We ran B3LYP on Tl2Hg3Te4 [C2/c] (remark: it relaxed far from the starting structure) and found that its calculated direct band gap is 2.51 eV. When it is measured, the optical gap is 0.9 eV (at an unstated temperature).